Computed values

Formula & Space group & Theory & Result & experiment \\
\hline
TiTaSbO6 & P-1 & r²SCAN+U & average volume per atom 12 Å³/atom & - \\
NbSiSb(001) slab & P4/nmm & r2SCAN meta-GGA & surface energy 0.9 J/m² & - \\
CaTi2Bi2O(001) slab & P4/mmm & r2SCAN meta-GGA & surface energy 0.3 J/m² & - \\
orthorhombic BaBr2 & Pnma & r2SCAN meta-GGA & average volume per atom 35 Å³/atom & volume 33.90 Å³/atom (diffraction) \\
Bi2MgS4 & Fd-3m & r²SCAN+rVV10 & calculated density 5.24 g/cm^3; decomposition energy ΔEd (compound minus competing phases) 63 meV/atom; E_coh 3.49 eV atom⁻¹ & - \\
InMo3Te3 & P63/m & r²SCAN+rVV10 & average volume per atom 25 Å³/atom & - \\
LiYSiO4 & Pnma & an estimate of Ce³⁺'s light (PBEsol ΔSCF and a learned potential's force constants) & estimated Stokes shift for trivalent cerium 0.20 eV; estimated FWHM of each of the two Ce³⁺ emission bands at room temperature 191 meV & - \\
Cu2P7(11-2) slab & C2/m & r2SCAN meta-GGA & ionization potential (IP) 5.1 eV & - \\